Simulation summary

Mg2PN3 (space group Cmce) | DD-PBE0 | calculated bandgap 4.98 eV; vs experiment: Mg2PN3 (Cmc21): band gap 5.0 eV (powder, diffuse reflectance)
CoAgCu₃ (space group R3m, #160), (0001) plane strained biaxially by -3% | r2SCAN meta-GGA (remark: doubtful: two programs disagree under PBEsol) | strain-induced change in total energy 26.65 meV atom⁻¹
MnBiO (space group R3̄m, #166) | DFT (PBEsol) | calculated bandgap 0.00 eV
Mo₃Cu (space group Pm3̄n, #223) | PET-OMat-S (machine-learned potential) | ΔE_f 0.19 eV atom⁻¹
MnFeCoNi (space group Pmmm, #47) | PET-OMat-S (machine-learned potential) | Debye temperature derived from elastic moduli 451.1 K
Cu3P2O8 (space group P-1) | r2SCAN meta-GGA (remark: not the ground state) | ΔE_f -1.66 eV atom⁻¹; vs experiment: formation enthalpy -2231.4 kJ/mol (298 K)
TiIrCo₄ (space group F4̄3m, #216), [001] axis strained uniaxially by -1.2% | PBEsol+DMFT | largest persistent d-electron local moment in the paramagnet 0.598 Bohr magnetons | maximum instantaneous local moment of a d shell 1.604 Bohr magnetons | quasiparticle mass enhancement 1/Z 1.792
Ta₂IrAl₅ (space group C2/m, #12), [010] axis strained uniaxially by +1.2% | TASK | density of states within about 0.2 eV of the Fermi energy 0.432 states/eV per atom
SrMnTeO₆ (space group P312, #149) | r2SCAN meta-GGA | calculated bandgap 2.30 eV
MoSn₃S₄Se₄ (space group Pm, #6) | rev-vdW-DF2 | ΔE_f -0.41 eV atom⁻¹
Cd₂SeTe (space group P4̄m2, #115), [100] axis strained uniaxially by +3% | DFT (PBEsol) | softest optical mode frequency at q = 0 (negative if unstable) 38.54 cm⁻¹
Zr4RuNi (space group P4/mmm) | PET-OMat-S (machine-learned potential) | modulus of rigidity (Hill average) 47.49 GPa | Young's modulus (Voigt–Reuss–Hill average) 126.3 GPa | C11 224.3 GPa | C12 79.23 GPa | C13 85.01 GPa | C33 171.3 GPa
Ge₂AlTaO₆ (space group R3̄, #148), R3̄-type order, 0% pairs of dissimilar atoms | HSE06 hybrid DFT (remark: doubtful: it includes the strain energy of another functional's geometry) | relative energy vs. R3 ordering 185.7 meV atom⁻¹
MgZnSe₂ (space group Pmc2₁, #26) | HSE06 hybrid DFT | mean atomic volume 24.7 A^3/atom
TaPd₁₂ (space group Im3̄, #204) | EAM (force field) | longitudinal acoustic velocity (polycrystalline average) 4.442 km/s | isotropic aggregate V_S 1.851 km/s | Debye temperature derived from elastic moduli 247.6 K
YSc₂AlN₄ (space group C2/m, #12), (010) plane strained biaxially by -1% | optB88-vdW | calculated direct band gap 1.231 eV
Ni₃PdPt₄Bi₈ (space group P3̄m1, #164) | SOGGA | calculated bandgap 0.00 eV
AuAg₂Sn₄ (space group C2/m, #12), (001) plane strained biaxially by -1.5% | HSE06 hybrid DFT | density of states within about 0.2 eV of the Fermi energy 0.329 states/eV per atom
Cr3HfCN3 (space group P4/mmm) | rVV10 | mean atomic volume 10.2 A^3/atom
CuO₂F (space group C222₁, #20), (001) plane strained biaxially by -1% | vdW-DF-C09 | density of states within about 0.2 eV of the Fermi energy 0.223 states/eV per atom | strain-induced change in total energy 0.876 meV atom⁻¹ | average of the two in-plane principal stresses (tension taken as positive) -1.396 GPa
MnTiVO₄ (space group Cm, #8) | HSE06 hybrid DFT (remark: not the ground state) | calculated bandgap 0.00 eV
BaZnGe₂O₆ (space group R3̄, #148), lattice parameters set to SrZnGe₂O₆ values | HSE06 hybrid DFT | Debye temperature derived from elastic moduli 455.8 K
Ga₄TaNb₃O₁₆ (space group C2, #5), [001] axis strained uniaxially by -1.2% | r2SCAN meta-GGA (remark: doubtful) | m_h* (harmonic average over directions) 2.079 mₑ
Ca₂Co₃Ag (space group R3̄m, #166) | HSE06 hybrid DFT | net magnetization 0.76 μ_B/atom